FeO in P63/mmc, spins parallel / LDA / volume: 10.7 Å³ per atom; vs lab value: FeO (R-3m): volume 10.05 Å³/atom (10 K, diffraction)
Sr₂Mo₂CP₂ in C2/m, +1% equibiaxial strain in (100) / MACE-MPA-0 (machine-learned potential) / energy relative to the unstrained cell: 1.447 meV/atom / mean in-plane stress, positive in tension: 1.130 GPa
NbSe₂Cl₂, two-dimensional structure, uniaxial ΔL/L0 = -1% along the in-plane direction orthogonal to a shortest lattice vector / HSE06 / electron affinity: 3.74 eV
2H-WTe₂, -0.75% uniaxial strain parallel to [112̄0] / r2SCAN+rVV10 / median energy of the optical transitions: 3.654 eV / energy relative to the unstrained cell: 0.630 meV/atom / uniaxial stress, positive in tension: -1.014 GPa
MgHfNi₄ in F4̄3m, -3.6% equibiaxial strain in (001) / PBEsol / volume: 12.4 Å³ per atom
K₂CaBr₄ in I4/mmm, same cell size and shape as Rb₂CaBr₄ / GW (G0W0 from r2SCAN) / theoretical band gap: 6.49 eV
Ta₄Mo₃ in I4/mmm, +1% uniaxial strain parallel to [100] / r2SCAN-L / volume: 17.1 Å³ per atom
YZr₂Ge₄ in Immm / LDA / density of states within about 0.2 eV of the Fermi level: 0.430 states/eV per atom
GaB₅P₆ in P3m1, +3% equibiaxial strain in (101̄0) / r2SCAN / volume: 13.5 Å³ per atom
Nb2RuMo in P4/mmm / r2SCAN / bulk modulus: 240 GPa
Mg2PbSnSe4 in Pmm2 / WC / formation energy: -0.90 eV per atom
Mg₂PbZn₂Te₅ in I4̄m2, same cell size and shape as Mg₂CdZn₂Te₅ / r2SCAN / hole mass (harmonic mean over directions): 0.869 m_e